Calculated properties

We ran PBEsol+DMFT on monoclinic Au<sub>2</sub>Ni<sub>2</sub>In<sub>2</sub>BiSb in Pm and found that its calculated band gap is 0.00 eV. We ran rVV10 on monoclinic C<sub>4</sub>H<sub>9</sub>NO<sub>4</sub>Se in Pc ((001) plane strained biaxially by -0.8%) and found that its calculated band gap is 3.55 eV. When trigonal InGa<sub>2</sub>Al<sub>3</sub>As<sub>6</sub> in P3m1 (+1.6% uniaxial deformation along [11-20]) is calculated with r2SCAN, the calculated band gap is 0.85 eV. When thortveitite-type manganese pyroarsenate (ferromagnetic (100) planes stacked antiferromagnetically) is calculated with HSE06, the calculated band gap is 3.09 eV. We ran HSE06 on tetragonal LuFeNO in P4/mmm (remark: doubtful) and found that its calculated band gap is 1.11 eV. When Ca4MgCdP2As2 in Cm is calculated with TASK, the calculated band gap is 2.28 eV. When Y4HfRh5 in P4/mmm (+1.5% uniaxial strain along [001]) is calculated with LDA, the calculated band gap is 0.00 eV. We ran PBEsol on Fe3RhSi4 in R3 and found that its calculated band gap is 0.00 eV. We ran HISS on ScAuSnS4 in Imma and found that its calculated band gap is 1.08 eV. We ran PBE0 on monoclinic Y<sub>2</sub>OS<sub>2</sub> in P2<sub>1</sub>/c and found that its calculated band gap is 4.33 eV. When tetragonal Na<sub>5</sub>CuO<sub>2</sub>Te in P4/mmm (shear strain of +2.4% between the [100] and [001] directions) is calculated with DD-r2SCANH, the calculated band gap is 3.65 eV. When rhombohedral Sn<sub>4</sub>Si<sub>3</sub> in R3m is calculated with HSE06, the calculated band gap is 0.00 eV. We ran HSE06 on orthorhombic LaIrSi<sub>2</sub> in Cmcm and found that its calculated band gap is 0.00 eV. Measurements on it find a band gap of 0 eV (oC16 (CeNiSi2 type), a metal, no gap). When monoclinic C<sub>6</sub>H<sub>6</sub>BFO<sub>2</sub> in P2<sub>1</sub>/c ((010) plane strained biaxially by -1%) is calculated with rVV10, the calculated band gap is 3.71 eV. We ran HSE06 on rhombohedral Ga<sub>5</sub>Al<sub>2</sub>P<sub>3</sub>Sb<sub>4</sub> in R3m ((0001) in-plane biaxial strain of +3%, no out-of-plane cell relaxation) and found that its calculated band gap is 0.00 eV. When Ba2ZnO3 in Immm (+2% uniaxial strain along [100]) is calculated with HSE06, the calculated band gap is 2.11 eV. When Li3VTe4 in P-43m is calculated with HSE06, the calculated band gap is 1.84 eV. We ran LDA on tetragonal Tl<sub>2</sub>VSCl<sub>5</sub> in I4mm ((001) plane strained biaxially by +2%) (remark: doubtful: the result may owe much to the strain of another method's geometry) and found that its calculated band gap is 0.58 eV. When trigonal Ir<sub>2</sub>CoRuSi<sub>2</sub> in P3m1 is calculated with HSE06, the calculated band gap is 0.00 eV. We ran r2SCAN on rhombohedral BaFeNiP<sub>2</sub>O<sub>8</sub> in R3 and found that its calculated band gap is 0.00 eV. We ran HSE06 on cubic Ba<sub>2</sub>MgSeO<sub>6</sub> in Fm-3m and found that its calculated band gap is 2.60 eV. We ran PBEsol on monoclinic Al<sub>5</sub>N<sub>3</sub>As<sub>2</sub> in C2 and found that its calculated band gap is 0.84 eV. We ran HSE06 on trigonal Hf<sub>3</sub>ZrSb<sub>2</sub>As<sub>2</sub> in P-3m1 ((10-10) plane strained biaxially by +3%) and found that its calculated band gap is 0.00 eV. We ran HSE06 on 2H-strontium nickelate and found that its calculated band gap is 3.02 eV. We ran HSE06 on hexagonal CaPtO<sub>3</sub> in P6<sub>3</sub>22 and found that its calculated band gap is 3.86 eV. When rhombohedral Ba<sub>2</sub>Pd<sub>6</sub>GaAs in R-3m (-1.5% uniaxial deformation along [0001]) is calculated with LDA, the calculated band gap is 0.00 eV. When rhombohedral Cs<sub>3</sub>In<sub>3</sub>As<sub>2</sub> in R-3m is calculated with SCAN+rVV10, the calculated band gap is 0.00 eV. When monoclinic Hf<sub>2</sub>WS<sub>4</sub>Se<sub>2</sub> in Cm is calculated with HSE06+D3(BJ), the calculated band gap is 0.00 eV. We ran PBEsol on brownmillerite barium indate (-1% uniaxial deformation along [010]) and found that its calculated band gap is 0.96 eV. When Ba2In2O5 (Ima2) is measured, the optical gap is 2.94 eV (at an unstated temperature, by diffuse reflectance spectroscopy, on a polycrystal). When rhombohedral Mg<sub>2</sub>Cd<sub>2</sub>S<sub>3</sub>Se in R-3m is calculated with LDA, the calculated band gap is 0.29 eV. When tetragonal ThFe<sub>2</sub>Si<sub>2</sub> in I4/mmm (uniaxial strain ∥ [100]: -3.6%, transverse dimensions constant) is calculated with r2SCAN+rVV10, the calculated band gap is 0.00 eV. We ran PBEsol on hexagonal Hf<sub>4</sub>TeS in P-6m2 (P-6m2-type order, 50% pairs of dissimilar atoms) and found that its calculated band gap is 0.00 eV.